Calculated properties

formula & symmetry & case & method & remark & calculated minimum direct band gap [eV] & experimental value \\
\hline
KAlS3 & Cmc21, No. 36 & same cell size and shape as KTlS3 & PBEsol & - & 0.822 & - \\
LiYTe2 & P-3m1, No. 164 & - & SCAN & - & 2.097 & - \\
HfS3 & P21/m, No. 11 & uniaxial strain ε = +4.5% along [010] & LDA & - & 1.105 & HfS3 (monoclinic ZrSe3-type, P21/m): smallest direct gap 2.3 eV (nanostructure, UV-vis-NIR absorption) \\
AlB2PAs2 & Imm2 & -2% uniaxial strain along [010] & HSE06 & - & 2.101 & - \\
AgCuHfSe3 & Cmcm, No. 63 & same cell size and shape as InCuHfSe3 & PBEsol & doubtful: the gap is so narrow that the bands may be crossed or inverted & 0.038 & - \\
Ga3BP4 & R3m, No. 160 & - & EV93 & - & 0.908 & - \\
TaAsO5 & P4/nmm, No. 129 & - & DSH & - & 7.423 & - \\
NaSr2O6I & R-3 & - & r2SCAN+D4 & - & 3.800 & - \\